Compound  Space group  System  Method  Calculated bandgap [eV]  lab value
alpha-plumbous oxide  No. 129  sheet, layer count 1  DFT-LDA  2.58  bulk PbO (α-PbO litharge, tetragonal, P4/nmm): band gap = 1.92 eV
Zn4MgO5  No. 8  -  r2SCAN meta-GGA  1.59  Zn0.8Mg0.2O (alloy, wurtzite, P63mc): optical gap = 3.75 eV (film, 300 K, nominal composition, Mg fraction 0.1725 by EDX, Tauc plot of absorption)
Al2GaP3  No. 156  (11-20) face, film thickness 3.9 Å  HSE06@PBE  2.89  -
HfZr2S6  P-3m1  (10-10) surface, 8.1 Å film  rVV10  1.33  -
SnSi2Ge3  No. 119  (100) face, 4.1 Å film with H-terminated surfaces  DFT-LDA  1.47  -
SnS  Pnma  (110) surface, 7.5 Å film  HSE06@PBE  1.58  bulk SnS (orthorhombic (GeS-type, Pnma)): band gap = 1.16 eV (single crystal, 20 K, x-polarised optical absorption)
Al2AgCuSe4  No. 82  -  PBE0  2.59  -
Al3YP4  No. 8  -  HSE06 hybrid DFT  2.36  -
hafnium(IV) selenide  -  sheet  HSE06 hybrid DFT  1.17  -
AlPN2  No. 12  -  PBE0@PBE  2.92  -
BiSbS3  No. 160  sheet, layer count 1  PBE+D3(BJ)  0.89  -
AlGaSb2  No. 26  (010) face, film thickness 15.0 Å  DFT (PBE)  0.70  -